Simulation summary

| crystal | symmetry | system | experiment | method | result |
|---|---|---|---|---|---|
| ZrSnS4 | No. 65 | - | - | DFT-PBEsol | crystallographic density Dx 4.116 g/cc; ⟨dNN⟩ 2.507 Å; unit-cell edge length a 8.507 Å; lattice parameter b 8.625 Å; c lattice constant 3.719 Å; mean distance d_avg of the 6 nearest atoms from the Zr site 2.529 Å |
| cubic zirconium(IV) oxide | - | - | ZrO2 (cubic, Fm-3m): bulk modulus 239 GPa (film, nanostructure, nanocrystalline, 5-10 nm grains, stabilizer-free, derived from indentation, nanoindentation) | DFT-r2SCAN | bulk modulus 257 GPa |
| CoNi2Cl6 | - | nanosheet | - | DFT-PBEsol | ⟨dNN⟩ 2.362 Å; distance between the outermost atomic planes 2.632 Å; unit-cell edge length a 3.410 Å; lattice parameter b 17.94 Å; mean distance d_avg of the 6 nearest atoms from the Co site 2.388 Å |
| γ-TiCu | No. 129 | pressurized to 15 GPa | TiCu (P4/nmm) at ambient pressure: melting point 1257 K (thermal analysis) | DFT-PBEsol | density of states within about 0.2 eV of the Fermi energy 0.549 states/eV per atom; ⟨vF⟩ 4.162 10⁵ m/s; melting temperature Tm 1407 K |